First-principles data

Nb2Mo2AgCu3 (P4mm), -0.8% biaxial strain in the (001) plane; r2SCAN; unit-cell edge length a: 3.244 angstrom; unit cell dimension c: 11.48 angstrom; crystal density: 9.292 g/cm3; average nearest-neighbor distance: 2.639 angstrom; smallest first-neighbour distance of molybdenum: 2.633 angstrom; distance from molybdenum to the furthest atom in its first coordination sphere: 3.244 angstrom
ordered Hg0.5Cd0.5S0.75Te0.25 (P4mm); SCAN; N(E) within ~0.2 eV of E_F: 0.157 states/eV per atom
zircon scandium vanadate, -1.2% [001] uniaxial strain; HSE06; unit-cell edge length a: 6.813 angstrom; unit cell dimension c: 6.035 angstrom; crystal density: 3.791 g/cm3; average nearest-neighbor distance: 1.767 angstrom; smallest first-neighbour distance of scandium: 2.146 angstrom; distance from scandium to the furthest atom in its first coordination sphere: 2.339 angstrom; vs experimental value: unstrained ScVO4 (I41/amd): a = 6.8, c = 6.153 Å (powder X-ray diffraction), density 3600 kg/m³
ZnIn4Sb4S (R3m); PBEsol; heat of formation: -0.11 eV atom⁻¹
C4H9NO2Se (P-1); r2SCAN+D3(BJ); distance from selenium to the furthest atom in its first coordination sphere: 1.468 angstrom
NbIrCo2 (Amm2); r2SCAN; N(E) within ~0.2 eV of E_F: 0.732 states/eV per atom
Ag8Si (I4/mmm); LDA; N(E) within ~0.2 eV of E_F: 0.253 states/eV per atom
MgTiRh4Zn2 (P4/mmm), P4/mmm chemical order, 33% hetero-pairs; r2SCAN+SOC; N(E) within ~0.4 eV of E_F: 0.347 states/eV per atom
Li2MgI4 (Cmmm); PBEsol; unit-cell edge length a: 8.404 angstrom; unit-cell edge length b: 11.84 angstrom; unit cell dimension c: 4.157 angstrom; crystal density: 4.384 g/cm3; average nearest-neighbor distance: 2.924 angstrom
C6H4N2Se (P21/c), at 1.5 GPa; SOGGA11; theoretical band gap E_g: 3.36 eV
Ca2AgSbS4 (Imma), Imma chemical order, 46% hetero-pairs; r2SCAN; heat of formation: -1.25 eV atom⁻¹
PdAg2Se (Cmcm), using the PdAg2S cell parameters; HSE06; N(E) within ~0.2 eV of E_F: 0.084 states/eV per atom
ordered Fe2NiAl0.5Ga0.5 (P-4m2); PBEsol; total magnetic moment per atom: 1.17 μB per atom
ordered AlP0.2Sb0.8 (R3m), +0.5% (0001) biaxial strain; OFR2; CBM effective mass: 0.16 m_0
Be2SnPbAs4 (I-4); PBEsol; N(E) within ~0.2 eV of E_F: 0.033 states/eV per atom
zinc metasilicate (ZnSiO3) (Pnma); HSE06; strong-absorption onset (α = 10 μm⁻¹): 7.259 eV; reflectance (589 nm): 8.675 %; refractive index at 589 nm: 1.835; optical extinction coefficient at a wavelength of 589 nm: 0.000; refractive index at 193 nm: 2.082; optical extinction coefficient at a wavelength of 193 nm: 0.007; vs experimental value: ZnSiO3 (amorphous): refractive index 1.65 (at 589 nm)
IrPtCuAl6 (P4mm); HSE06; theoretical band gap E_g: 0.00 eV
La3S4 (Cmmm); HSE06 (remark: doubtful: it includes the strain energy of another functional's geometry); heat of formation: -2.32 eV atom⁻¹; vs experimental value: La3S4 (I-43d): formation enthalpy -401 kcal/mol (298 K)
Pt2Mo-type VNi2 (Immm); r2SCAN+rVV10; N(E) within ~0.2 eV of E_F: 0.808 states/eV per atom; mean Fermi velocity ⟨v_F⟩: 3.658 10⁵ m/s
V4Pt3Co (P4/mmm); optPBE-vdW; N(E) within ~0.2 eV of E_F: 1.430 states/eV per atom
AgAuGeO2 (C2/c); PBEsol; m_h* (harmonic average over directions): 0.420 m_0
CGe13Si2 (P3m1); rMS-RPBEl; N(E) within ~0.4 eV of E_F: 0.060 states/eV per atom
ordered GaTe0.5Se0.5 (Ima2), +3% (001) biaxial strain; GW (G0W0@HSE06); theoretical minimum direct band gap: 0.844 eV; vs experimental value: GaTe0.5Se0.5 (alloy, monoclinic, C2/m): band gap 1.8 eV (nanostructure, photoluminescence)
Rh2Pt3Cu2 (R3m); PBEsol; heat of formation: 0.00 eV atom⁻¹